DFT results

PBEsol gives Y2Pt3Al [P63/mmc, no. 194] a bulk modulus of 157 GPa.
PBEsol predicts that La3Ag2 [Fmmm, no. 69] has a bulk modulus of 42 GPa.
PBEsol gives LaAuO [P4/nmm] a bulk modulus of 83 GPa.
PET-OMat-S+D3(BJ) (machine-learned potential) gives Y2ScH3I6 [Cm] a bulk modulus of 31 GPa.
PBEsol predicts that RbTlIn2Cl4 [P2/m, no. 10] has a bulk modulus of 22 GPa.
r2SCAN predicts that Ba4O3 [P-43m] has a bulk modulus of 34 GPa.
PET-OMat-S (machine-learned potential) gives Ba3Ag7In2 [R-3m, no. 166] a bulk modulus of 33 GPa.
PBEsol gives YTaAl [P4/nmm] a bulk modulus of 87 GPa.
EAM (force field) gives Ta5Pt [Cmmm, no. 65] a bulk modulus of 190 GPa.
AM05 predicts that CsK3Au4 [Im-3m, no. 229] has a bulk modulus of 15 GPa.
r2SCAN gives Sc6Te3S2 [C2] a bulk modulus of 66 GPa.
PBEsol predicts that CoB [Pnma, no. 62] has a bulk modulus of 330 GPa.
PBEsol predicts that Sr3Mg2Cu2As4 [P-3m1, no. 164] has a bulk modulus of 58 GPa.
PBEsol predicts that Zr6Ru5Pd [Immm] has a bulk modulus of 190 GPa.
PBEsol predicts that Ba2Al3GaSe8 [Pm, no. 6] has a bulk modulus of 31 GPa.
PET-MAD-S 1.6 (machine-learned potential) predicts that ZrTiSn [P-62m] has a bulk modulus of 104 GPa.
MACE-MPA-0+D3(BJ) (machine-learned potential) predicts that Ga5AlAs2Sb4 [Pm, no. 6] has a bulk modulus of 57 GPa.
As measured, Mn2Fe3 (alloy, Fm-3m) has a bulk modulus of 123 GPa (293 K, ultrasonic pulse-echo overlap). MEAM (force field) predicts that Mn2Fe3 [C2/m, no. 12] has a bulk modulus of 157 GPa.
PET-MAD-S 1.6 (machine-learned potential) gives Nb2VC2 [C2/m, no. 12] a bulk modulus of 225 GPa.
r²SCAN+D3(BJ) gives HfZrSn2Se8 [P-1, no. 2] a bulk modulus of 31 GPa.
PET-OMat-S (machine-learned potential) predicts that SrRu2O6 [P-31m] has a bulk modulus of 91 GPa.
PBEsol gives Zr2C [P-3m1, no. 164] a bulk modulus of 120 GPa.
MACE-MPA-0 (machine-learned potential) gives GaScO3 [R3c, no. 161] a bulk modulus of 169 GPa.
PBEsol gives NiCu5Al4 [P3m1, no. 156] a bulk modulus of 122 GPa.